Compound  Symmetry  System  Functional  Result  expt.
Ti4CoSn2  I4/mcm  -  DFT-PBE  unit-cell edge length a 10.46 angstrom; c 4.794 angstrom  -
HfWO5  Pmn21  -0.5% biaxial strain in the (010) plane  DFT (LDA)  unit-cell edge length a 3.793 angstrom; length of lattice vector b 3.881 angstrom; c 13.06 angstrom; ρ 7.642 g/cc; mean nearest-neighbour distance 1.882 angstrom; minimum distance from W to its nearest neighbors 1.777 angstrom  -
LaRhGe3  I4mm  -  DFT-r2SCAN  unit-cell edge length a 4.437 angstrom; c 10.08 angstrom; ρ 7.697 g/cc; mean nearest-neighbour distance 2.590 angstrom; minimum distance from Ge to its nearest neighbors 2.409 angstrom; longest Ge–neighbour distance in the first coordination sphere 2.733 angstrom  a = 4.419, c = 10.049 Å (body-centred tetragonal, non-centrosymmetric, 300 K, powder XRD)
Ge6O  P-31m  at 5 GPa  DFT-PBEsol  unit-cell edge length a 5.264 angstrom; ρ 6.677 g/cc; mean nearest-neighbour distance 2.274 angstrom; minimum distance from Ge to its nearest neighbors 2.274 angstrom; longest Ge–neighbour distance in the first coordination sphere 2.274 angstrom; volume change -5.533 %  -
VSn3S6Se2  P2/m  +0.8% biaxial strain in the (001) plane  PBE+D3(BJ)  unit-cell edge length a 6.445 angstrom; length of lattice vector b 3.610 angstrom; c 11.40 angstrom; ρ 4.744 g/cc; mean nearest-neighbour distance 2.528 angstrom; minimum distance from V to its nearest neighbors 2.429 angstrom  -
Pb2AsI  Amm2  at 1 GPa  rev-vdW-DF2  unit-cell edge length a 4.545 angstrom; length of lattice vector b 4.458 angstrom; c 12.56 angstrom; ρ 8.043 g/cc; mean nearest-neighbour distance 2.946 angstrom; minimum distance from Pb to its nearest neighbors 2.689 angstrom  -
PdAu3Sn  P3m1  -  DFT-r2SCAN  unit-cell edge length a 4.483 angstrom; c 5.650 angstrom; ρ 13.78 g/cc; mean nearest-neighbour distance 2.736 angstrom; minimum distance from Sn to its nearest neighbors 2.760 angstrom; longest Sn–neighbour distance in the first coordination sphere 3.267 angstrom  -
Sm2CrGa8  P4/mmm  -  DFT-PBE  unit-cell edge length a 4.331 angstrom; c 11.49 angstrom  -
ZnSnCSe  I212121  +1.5% uniaxial strain along [010]  DFT-PBE  unit-cell edge length a 5.193 angstrom; length of lattice vector b 5.406 angstrom; c 11.38 angstrom; ρ 5.718 g/cc; mean nearest-neighbour distance 2.237 angstrom; minimum distance from C to its nearest neighbors 2.063 angstrom  -
Al8C4S3O  R3m  +1% biaxial strain in the (0001) plane  DFT-PBEsol  unit-cell edge length a 6.829 angstrom; c 17.94 angstrom; ρ 2.586 g/cc; mean nearest-neighbour distance 2.001 angstrom; minimum distance from Al to its nearest neighbors 1.886 angstrom; longest Al–neighbour distance in the first coordination sphere 2.012 angstrom  -
YScAlN3  Imm2  at 8 GPa  DFT-PBEsol  unit-cell edge length a 3.106 angstrom; length of lattice vector b 4.562 angstrom; c 9.331 angstrom; ρ 5.097 g/cc; mean nearest-neighbour distance 2.129 angstrom; minimum distance from N to its nearest neighbors 2.056 angstrom  -
CsFeTa2O7  Pmc21  -  PBE+U  unit-cell edge length a 11.36 angstrom; length of lattice vector b 5.180 angstrom; c 5.364 angstrom  -
Ta2Nb3VN6  P3m1  +3% uniaxial strain along [1-100]  DFT-PBEsol  unit-cell edge length a 2.964 angstrom; c 16.87 angstrom; ρ 10.23 g/cc; mean nearest-neighbour distance 2.183 angstrom; minimum distance from N to its nearest neighbors 2.115 angstrom; longest N–neighbour distance in the first coordination sphere 2.242 angstrom  -
ReSSe  P-3m1  +2% biaxial strain in the (0001) plane  r2SCAN+D3(BJ)  unit-cell edge length a 3.280 angstrom; c 12.31 angstrom; ρ 8.608 g/cc; mean nearest-neighbour distance 2.428 angstrom; minimum distance from S to its nearest neighbors 2.368 angstrom; longest S–neighbour distance in the first coordination sphere 2.368 angstrom  -
InGaAlN3  P3m1  +3.6% uniaxial strain along [0001]  DFT-PBEsol  unit-cell edge length a 3.242 angstrom; c 16.65 angstrom; ρ 5.557 g/cc; mean nearest-neighbour distance 1.986 angstrom; minimum distance from N to its nearest neighbors 1.900 angstrom; longest N–neighbour distance in the first coordination sphere 2.219 angstrom  -
CdI2-type HfS2  -  +1.6% biaxial strain in the (0001) plane  PBE+D3(BJ)  unit-cell edge length a 3.656 angstrom; c 5.719 angstrom; ρ 6.086 g/cc; mean nearest-neighbour distance 2.548 angstrom; minimum distance from Hf to its nearest neighbors 2.548 angstrom; longest Hf–neighbour distance in the first coordination sphere 2.548 angstrom  unstrained HfS2 (P-3m1): density 6.03 g/cm³; unstrained HfS2 (hexagonal, P-3m1): a = 3.63, c = 5.86 Å